Calculated properties

1. AuBa2 (Fm-3m): r2SCAN density 6.28 g/cm³, energy above competing phases 38 meV/atom, cohesive energy 3.02 eV/atom, states at Fermi level 1.20 per eV per atom
2. potassium hexafluorostannate (Fm-3m), no spin: r2SCAN volume 16.6 Å³/atom
3. LaO6PaRa2 (C2/m): HSE06 computed least direct gap 5.20 eV
4. B4Lu3Ru11 (P6/mmm): r2SCAN net moment 0.00 μB/atom
5. Sc3Fe4AlGe (I212121): r2SCAN volume 15.5 Å³/atom
6. Cu2Eu3NP2 (R-3m), transition: Curie: the spins' linear response (PBE+U, then linear spin waves) magnon bandwidth by linear response 18 meV
7. CsPt2O6 (Fd-3m): r2SCAN density 7.84 g/cm³, energy above competing phases 58 meV/atom, cohesive energy 3.92 eV/atom, states at Fermi level 0.30 per eV per atom
8. IrMg2NiO6 (R3): r2SCAN+U volume 10.3 Å³/atom
9. Au2CClCs4N (Cm): r2SCAN+rVV10 volume 32.1 Å³/atom
10. LuY2O4I (P4/mmm): HSE06 volume 17.8 Å³/atom
11. calcium zirconate (R-3c): HSE06 net moment 0.00 μB/atom
12. magnesium silver antimonide (Cmcm), compare: mixture: RPBE against the same mixture energy in RPBE above the mixture of its competing phases 64 meV per atom
13. CrO3V (P2/c): r2SCAN+U volume 9.9 Å³/atom
14. potassium thioantimonite (R3c): r2SCAN energy of formation -1.15 eV/atom
15. P4Si2SrYb (C2): r2SCAN+rVV10 net moment 0.00 μB/atom
16. Ag9Al8Ba2 (R-3m): r2SCAN density 6.51 g/cm³, energy above competing phases 32 meV/atom, cohesive energy 3.27 eV/atom, states at Fermi level 0.36 per eV per atom
17. low-temperature Ir2LaSi2: PBEsol volume 17.2 Å³/atom; vs measured: volume 17.18 Å³/atom (diffraction)
18. FeP3V2 (R-3c): r2SCAN density 5.07 g/cm³, energy above competing phases 136 meV/atom, cohesive energy 4.65 eV/atom, states at Fermi level 0.68 per eV per atom
19. AuCs3S2 (R-3c): HSE06 computed band gap 3.11 eV
20. AuITe2 (Pmma): PBE density 7.43 g/cm³, energy above competing phases 18 meV/atom, cohesive energy 2.40 eV/atom, states at Fermi level 0.11 per eV per atom
21. rock-salt yttrium antimonide: PBE density 5.86 g/cm³, energy above competing phases -227 meV/atom, cohesive energy 4.62 eV/atom, states at Fermi level 0.14 per eV per atom; vs measured: density 5.97 g/cm³ (298 K), cohesive energy 911 kJ/mol (heats of formation)
22. Bi2O6Sr (P-31m): r2SCANh net moment 0.00 μB/atom
23. Ag2O13S4 (C2): r2SCAN+rVV10 volume 14.4 Å³/atom
24. K2Cr3S4 (Cm): r2SCAN energy of formation -1.06 eV/atom